{"formula": "BaMgMo₂O₈", "sg": "P3̄m1", "xc": "HSE06", "calculated min. direct gap [eV]": 5.77, "calculated E_g^SOC [eV]": 5.71}
{"formula": "Tl2MgMnCl6", "sg": "P21/c", "xc": "r2SCAN+U+rVV10", "minimum magnesium–chlorine bond distance d_min [Å]": 2.49, "minimum manganese–chlorine bond distance d_min [Å]": 2.52, "minimum thallium–chlorine bond distance d_min [Å]": 3.23}
{"formula": "CaLaFeWO₆", "sg": "P1", "xc": "HSE06", "calculated min. direct gap [eV]": 1.43}
{"formula": "CsAmMo₂O₈", "sg": "Pccm", "xc": "r2SCAN", "mean atomic volume [A^3/atom]": 17}
{"formula": "C₁₃H₇CdNO₅", "sg": "P1̄", "xc": "r2SCAN+rVV10", "valence-band density-of-states effective mass [m_0]": 16, "effective density of states for holes at T = 300 K [cm^-3]": 1.5e+21, "energy offset between the first and second valence bands [eV]": 0.00}
{"formula": "TaCu2", "sg": "P6/mmm", "xc": "r2SCAN", "mean atomic volume [A^3/atom]": 13}
{"formula": "CaPtIn₅", "sg": "P4/mmm", "xc": "r2SCAN", "unscreened free-carrier plasma energy ħω_p [eV]": 5.57, "lowest bare plasma energy over all polarisations [eV]": 5.19, "lowest bulk plasmon energy [eV]": 11.72, "plasmonic FOM (−Re ε/Im ε) at 633 nm": 0.59, "solar-weighted absorptance of an optically thick sample [%]": 30, "T_vis of a 10 nm film [%]": 21}
{"formula": "Rb₂PdF₅", "sg": "P4/mmm", "xc": "HSE06", "maximum absolute site-projected moment within Pd spheres [μB]": 0.56}
{"formula": "Ir2MoAl", "sg": "P4/mmm", "xc": "r2SCAN", "principal component of the electric field gradient at the molybdenum site [×10²¹ V/m²]": 2.00, "asymmetry parameter of the electric field gradient at Mo": 0.00, "abs(C_Q) for Mo [MHz]": 1.06, "highest NQR transition frequency for Mo [MHz]": 0.319, "principal component of the electric field gradient at the aluminum site [×10²¹ V/m²]": -0.33, "asymmetry parameter of the electric field gradient at Al": 0.00}
{"formula": "K3Sc3NpS8", "sg": "R-3m", "xc": "r2SCAN+rVV10", "average atomic basin volume of potassium from Bader analysis [Å³]": 20.9, "average atomic basin volume of scandium from Bader analysis [Å³]": 10.2, "average atomic basin volume of neptunium from Bader analysis [Å³]": 18.7, "average atomic basin volume of sulfur from Bader analysis [Å³]": 31.7}
{"formula": "K₃CoCl₅", "sg": "I4/mcm", "xc": "r2SCAN+U+rVV10", "average atomic basin volume of potassium from Bader analysis [Å³]": 20.8, "average atomic basin volume of cobalt from Bader analysis [Å³]": 12.6, "average atomic basin volume of chlorine from Bader analysis [Å³]": 32.9}
{"formula": "Hf₆In₂N", "sg": "P3̄m1", "xc": "r2SCAN", "per-atom electron population of the occupied N(2p) states": 4.1, "DOS-weighted average of E − E_F over occupied N 2p states [eV]": -5.44}
{"formula": "V₂Rh₃Ge", "sg": "Cmmm", "xc": "r2SCAN+SOC", "magnetocrystalline anisotropy constant [MJ/m³]": 0.16, "magnetic anisotropy ΔE [meV per magnetic atom]": 0.042, "spin magnetization μ₀M [T]": 0.11}
{"formula": "Ru₂GeSb", "sg": "Pmc2₁", "xc": "r2SCAN", "N_4d(E_F) of Ru in states/(eV·Ru atom)": 0.43, "N_4s(E_F) of Ge in states/(eV·Ge atom)": 0.017, "N_4p(E_F) of Ge in states/(eV·Ge atom)": 0.093, "N_5s(E_F) of Sb in states/(eV·Sb atom)": 0.019, "N_5p(E_F) of Sb in states/(eV·Sb atom)": 0.13}
{"formula": "Ca₂ZnAl₂", "sg": "Immm", "xc": "r2SCAN", "formation energy [eV per atom]": -0.3}
{"formula": "TiRu₄Ga₃", "sg": "I4/mmm", "xc": "r2SCAN", "K_0 [GPa]": 230}
{"formula": "BaGa₂As₂O₇", "sg": "R32", "xc": "r2SCAN shifted to the HSE06 gap", "n(0)": 1.74, "high-frequency dielectric constant": 3.03, "589 nm refractive index": 1.77, "long-wavelength Δn": 0.057, "optical anisotropy Δn (589 nm)": 0.064, "Abbe no.": 37}
{"formula": "HTeO₃", "sg": "Pna2₁", "xc": "r2SCAN+rVV10", "effective electron mass in the c direction [m_0]": 2.2, "a-axis electron effective mass [m_0]": 16, "electron effective mass m_e* along the b direction [m_0]": 23}
{"formula": "Na₃Ca₂OsO₆", "sg": "C2/m", "xc": "r2SCAN", "C11 [GPa]": 195, "C12 [GPa]": 56.2, "C13 [GPa]": 39.0, "C22 [GPa]": 187, "C23 [GPa]": 32.0, "C33 [GPa]": 137}
{"formula": "LiPb₂BiTe₄", "sg": "P2/m", "xc": "r2SCAN+rVV10", "electron density-of-states effective mass [m_0]": 0.23, "conduction band effective density of states N_c at 300 K [cm^-3]": 2.8e+18, "energy distance from the lowest conduction band to the next [eV]": 0.01, "hole mass [m_0]": 0.50, "valence-band density-of-states effective mass [m_0]": 1.2, "effective density of states for holes at T = 300 K [cm^-3]": 3.2e+19}
{"formula": "Tl₃Bi₂TiTe₆", "sg": "C2/m", "xc": "r2SCAN+rVV10", "per-atom electron population of the occupied Tl(6s) states": 1.9, "barycentre of the filled part of the Tl 6s band referenced to the valence band edge E_v [eV]": -5.65, "per-atom electron population of the occupied Tl(6p) states": 1.1, "per-atom electron population of the occupied Bi(6s) states": 2.0, "barycentre of the filled part of the Bi 6s band referenced to the valence band edge E_v [eV]": -11.44, "per-atom electron population of the occupied Bi(6p) states": 2.6}
{"formula": "ThCoGa4", "sg": "Cmcm", "measured": "Debye temperature 288 K (single crystal, calorimetric, specific heat)", "xc": "r2SCAN", "remark": "metallic, and in good metals electrons carry most of the heat", "bulk-to-shear modulus ratio": 1.91, "longitudinal acoustic velocity [km s⁻¹]": 4.55, "shear sound velocity [km s⁻¹]": 2.53, "mean sound velocity v_m [km s⁻¹]": 2.81, "θ_Debye [K]": 322, "minimum lattice thermal conductivity [W m-1 K-1]": 0.79}
{"formula": "TiTa₂Mo", "sg": "P4/mmm", "xc": "r2SCAN", "formation energy [eV per atom]": -0.1}
{"formula": "RbInI₂", "sg": "R3̄m", "xc": "r2SCAN+rVV10", "formation energy [eV per atom]": -1.1}
{"formula": "Sr₂PtAg", "sg": "Amm2", "xc": "r2SCAN", "mean atomic volume [A^3/atom]": 29}
{"formula": "potassium tetrachlorochromate(II) (K₂CrCl₄)", "sg": "I4/mmm", "measured": "K2CrCl4 (phase not stated): formation enthalpy -303.6 kcal/mol", "xc": "r2SCAN+U+rVV10", "formation energy [eV per atom]": -1.9}
{"formula": "FeSn2F6", "sg": "P-1", "xc": "r2SCAN+U+rVV10", "linear pressure coefficient of E_g [meV/GPa]": -57.8, "calculated band-gap deformation potential dE_g/d ln V [eV]": 1.48, "calculated direct band gap deformation potential ∂E_g,dir/∂ln V [eV]": 1.40, "slope of ln(magnetic moment) vs. ln(volume)": 0.00, "bulk modulus [GPa]": 25.7}
{"formula": "RbAgFeBr5", "sg": "C2/c", "xc": "HSE06", "calculated min. direct gap [eV]": 1.79}
{"formula": "Cs₂AgGdCl₆", "sg": "Fm3̄m", "xc": "r2SCAN+rVV10", "principal component of the electric field gradient at the cesium site [×10²¹ V/m²]": 0.00, "principal component of the electric field gradient at the silver site [×10²¹ V/m²]": 0.00, "principal component of the electric field gradient at the gadolinium site [×10²¹ V/m²]": 0.00, "principal component of the electric field gradient at the chlorine site [×10²¹ V/m²]": 5.15, "asymmetry parameter of the electric field gradient at Cl": 0.00, "abs(C_Q) for Cl [MHz]": 10.2}
{"formula": "Rb₄CuSb₂Cl₁₂", "sg": "C2/m", "xc": "r2SCAN+U+rVV10", "net magnetization [Bohr magnetons per atom]": 0.0}
{"formula": "Cr₂Ta₂O₁₁", "sg": "R3̄m", "xc": "r2SCAN+rVV10", "K_0 [GPa]": 49}
{"formula": "SnGe₂O₄", "sg": "P4₂/mbc", "xc": "r2SCAN", "average partial charge on tin by Bader partitioning [e]": 2.56, "average partial charge on germanium by Bader partitioning [e]": 1.34, "average partial charge on oxygen by Bader partitioning [e]": -1.31}